Simulation summary

compound, space group, system, functional, remark, result, measured
NaGaSi, P63/mmc, -, PET-MAD-S 1.6 (machine-learned potential), without LO-TO splitting, ω_max(Γ) 393 cm^-1, -
stishovite (SiO2), -, -1% uniaxial strain along [100], DFT (PBEsol), -, lowest zone-centre optic mode frequency (negative when imaginary) 217.0 cm^-1; lattice thermal conductivity (κxx + κyy + κzz)/3 at 300 K 85.44 W/m-K; phonon thermal conductivity perpendicular to the c-axis at 300 K 67.48 W/m-K; c-axis lattice thermal conductivity at 300 K 121.4 W/m-K; average lattice thermal conductivity of the isotopically pure crystal at 300 K 87.38 W/m-K, "unstrained SiO2 (P42/mnm): thermal conductivity 80 W/(m K) (single crystal, 295 K, time-domain thermoreflectance)"
Co2Sn3Pb, Fmm2, -, MS0, -, density of states within about 0.2 eV of the Fermi energy 0.444 states/eV per atom, -
BeCd2HgTe4, I-42m, -, DFT (LDA), -, bulk modulus K 50 GPa, -
Ti2V3Ni, R-3m, -, DFT (PBEsol), -, cell volume per atom 13.8 Å3/atom, -
Cu2HgPbSSe3, Cm, on the lattice of Cu2HgGeSSe3, PET-MAD-S 1.6 (machine-learned potential), without LO-TO splitting, ω_max(Γ) 329 cm^-1, -
HfTiNb2Ge2, I4mm, -, hybrid DFT (HSE06), -, density of states within about 0.2 eV of the Fermi energy 0.423 states/eV per atom, -
Ti4Ag3Hg, I4/mmm, -, MACE-MPA-0 (machine-learned potential), -, G_VRH 37.60 GPa; E_VRH 101.4 GPa; elastic stiffness c11 146.2 GPa; elastic stiffness c12 81.16 GPa; elastic stiffness c13 100.4 GPa; elastic stiffness c33 156.3 GPa, -